DFT results

Compound  Symmetry  Case  experimental value  Method  Volume [Å³/atom]
marcasite-type ruthenium diarsenide  Pnnm, no. 58  -0.75% uniaxial strain parallel to [010]  unstrained RuAs2 (Pnnm): volume 16.61 Å³/atom (diffraction)  r²SCAN  16.8
AgNbS3  R3c  -  -  PBEsol  19.6
AlCd₃  I4/mmm, no. 139  8 GPa  -  PET-OMat-S (machine-learned potential)  18.9
PbGe₇  P3m1, no. 156  -2% uniaxial strain parallel to [0001]  -  PBE  25.8